Simulation summary

fluorite calcium fluoride, uniaxial [001] strain of +2% by revPBE+D3(BJ) => volume 14 A^3/atom; vs lab value: unstrained CaF2 (Fm-3m): volume = 13.58 Å³/atom (diffraction)